Computed values

| Crystal | Symmetry | Case | Functional | Result | experimental value |
|---|---|---|---|---|---|
| SrCaBi | I4/mmm | - | GGA-PBEsol | unit-cell parameter a 4.918 Å; lattice parameter c 17.32 Å; density 5.341 g/cm3; average distance from each atom to its closest neighbor 3.254 Å | - |
| SnCSi$_2$O$_8$ | C2 | -1.5% (001) biaxial strain | GGA-PBE | unit-cell parameter a 6.471 Å; b-axis length 6.430 Å; lattice parameter c 7.189 Å; density 3.496 g/cm3; average distance from each atom to its closest neighbor 1.566 Å; distance from silicon to the closest atom in its first coordination shell 1.634 Å | - |
| AlYO3 | P3m1 | +1% biaxial strain in the (0001) plane | GGA-PBEsol | unit-cell parameter a 3.349 Å; lattice parameter c 6.101 Å; density 4.592 g/cm3; average distance from each atom to its closest neighbor 1.972 Å; distance from aluminum to the closest atom in its first coordination shell 1.779 Å; longest Al–X distance (X = first-shell neighbor) 1.942 Å | unstrained AlYO3 (perovskite, Pnma): density = 5.35 g/cm³ (from unit-cell volume) |
| W$_2$MoReS$_8$ | Imm2 | under uniaxial strain of -1.2% in the [100] direction | PBE+D3(BJ) | unit-cell parameter a 3.100 Å; b-axis length 24.27 Å; lattice parameter c 5.475 Å; density 7.307 g/cm3; average distance from each atom to its closest neighbor 2.393 Å; distance from tungsten to the closest atom in its first coordination shell 2.399 Å | - |
| CaGd$_2$O$_4$ | Fd$\bar{3}$m | - | PBE+U | unit-cell parameter a 9.806 Å | - |
| Sr$_2$ZrNbO$_6$ | P4/mmm | - | GGA-PBE | unit-cell parameter a 5.823 Å; lattice parameter c 4.118 Å; density 5.415 g/cm3; average distance from each atom to its closest neighbor 2.210 Å | - |
| Zr$_{10}$AlGaSn$_6$ | P$\bar{3}$1m | - | r²SCAN | unit-cell parameter a 8.703 Å; lattice parameter c 5.896 Å; density 7.390 g/cm3; average distance from each atom to its closest neighbor 2.871 Å | - |
| AuAgCu2 | P4/mmm | - | GGA-PBEsol | unit-cell parameter a 3.974 Å; lattice parameter c 3.575 Å; density 12.71 g/cm3; average distance from each atom to its closest neighbor 2.673 Å | - |
| PbZnO$_2$ | R$\bar{3}$m | - | rev-vdW-DF2 | unit-cell parameter a 3.579 Å; lattice parameter c 34.86 Å; density 7.848 g/cm3; average distance from each atom to its closest neighbor 2.160 Å | - |
| BeY3PS4 | P-43m | - | GGA-PBE | unit-cell parameter a 5.872 Å; density 3.567 g/cm3; average distance from each atom to its closest neighbor 2.384 Å; distance from sulfur to the closest atom in its first coordination shell 2.058 Å; longest S–X distance (X = first-shell neighbor) 2.058 Å | - |
| W$_3$Mn$_3$B | Fd$\bar{3}$m | - | GGA-PBE | unit-cell parameter a 11.21 Å | - |
| CdCoO$_2$ | Pbam | - | PBE+U | unit-cell parameter a 5.578 Å; b-axis length 11.34 Å; lattice parameter c 3.337 Å | - |
| MnFe$_3$ | P4/mmm | -2% (110) biaxial strain | GGA-PBE | unit-cell parameter a 4.037 Å; lattice parameter c 2.746 Å; density 8.265 g/cm3; average distance from each atom to its closest neighbor 2.441 Å; distance from iron to the closest atom in its first coordination shell 2.441 Å; longest Fe–X distance (X = first-shell neighbor) 2.441 Å | - |
| MgZnAsF | P3m1 | P = 4 GPa | GGA-PBEsol | unit-cell parameter a 4.414 Å; lattice parameter c 4.462 Å; density 4.050 g/cm3; average distance from each atom to its closest neighbor 2.156 Å; distance from fluorine to the closest atom in its first coordination shell 2.084 Å; longest F–X distance (X = first-shell neighbor) 2.084 Å | - |
| NbMo3S4Se4 | P3m1 | - | PBE+D3(BJ) | unit-cell parameter a 3.250 Å; lattice parameter c 24.55 Å; density 6.098 g/cm3; average distance from each atom to its closest neighbor 2.468 Å | - |
| GaInSb$_2$ | P3m1 | - | DFT-LDA | unit-cell parameter a 4.410 Å; lattice parameter c 7.293 Å; density 5.788 g/cm3; average distance from each atom to its closest neighbor 2.673 Å; distance from antimony to the closest atom in its first coordination shell 2.634 Å; longest Sb–X distance (X = first-shell neighbor) 2.797 Å | - |
| Rh$_5$B$_4$ | P6$_3$/mmc | P = 15 GPa | r²SCAN | unit-cell parameter a 3.282 Å; lattice parameter c 19.80 Å; density 10.03 g/cm3; average distance from each atom to its closest neighbor 2.098 Å; distance from rhodium to the closest atom in its first coordination shell 2.050 Å; longest Rh–X distance (X = first-shell neighbor) 2.247 Å | Rh5B4 (P63/mmc) at ambient pressure: a = 3.306, c = 20.394 Å (diffraction); Rh5B4 (hexagonal, P63/mmc) at ambient pressure: density = 9.6 g/cm³ (theoretical density) |
| wurtzite mercury telluride | - | - | GGA-PBEsol | unit-cell parameter a 4.609 Å; lattice parameter c 7.561 Å; density 7.835 g/cm3; average distance from each atom to its closest neighbor 2.825 Å; minimum pair distance r$_{min}$ around Hg sites 2.825 Å | HgTe (zincblende, F-43m): density = 8.21 g/cm³ |
| VWGe$_2$Si$_2$ | P4/mmm | -2% (001) biaxial strain | r²SCAN | unit-cell parameter a 3.168 Å; lattice parameter c 8.034 Å; density 8.983 g/cm3; average distance from each atom to its closest neighbor 2.557 Å; distance from germanium to the closest atom in its first coordination shell 2.615 Å; longest Ge–X distance (X = first-shell neighbor) 2.804 Å | - |
| Li$_4$FeAl$_3$O$_8$ | R$\bar{3}$m | - | PBE+U | unit-cell parameter a 5.736 Å; lattice parameter c 14.41 Å | - |
| TaW$_2$Mo | P2/m | +2.25% (001) biaxial strain | GGA-PBEsol | unit-cell parameter a 2.819 Å; b-axis length 4.594 Å; lattice parameter c 5.162 Å; density 16.30 g/cm3; average distance from each atom to its closest neighbor 2.696 Å; distance from molybdenum to the closest atom in its first coordination shell 2.698 Å | - |
| Ta$_2$Nb$_4$AsP$_5$ | Cm | under uniaxial strain of -1% in the [001] direction | GGA-PBE | unit-cell parameter a 11.98 Å; b-axis length 3.365 Å; lattice parameter c 10.03 Å; density 8.238 g/cm3; average distance from each atom to its closest neighbor 2.543 Å; distance from phosphorus to the closest atom in its first coordination shell 2.533 Å | - |
| K$_2$Hg$_2$BiSb | P$\bar{6}$m2 | P = 2 GPa | GGA-PBEsol | unit-cell parameter a 4.841 Å; lattice parameter c 9.321 Å; density 7.112 g/cm3; average distance from each atom to its closest neighbor 3.065 Å; distance from antimony to the closest atom in its first coordination shell 2.795 Å; longest Sb–X distance (X = first-shell neighbor) 2.795 Å | - |
| Ni$_6$InAs | P4/mmm | - | GGA-PBE | unit-cell parameter a 3.671 Å; lattice parameter c 7.306 Å; density 9.137 g/cm3; average distance from each atom to its closest neighbor 2.530 Å; distance from indium to the closest atom in its first coordination shell 2.596 Å; longest In–X distance (X = first-shell neighbor) 2.674 Å | - |